Computed values

Experimentally, KI (Fm-3m) has a volume of 44.09 Å³/atom (diffraction). Within DFT-LDA, B2 KI is found to have a volume of 35.2 Å³/atom.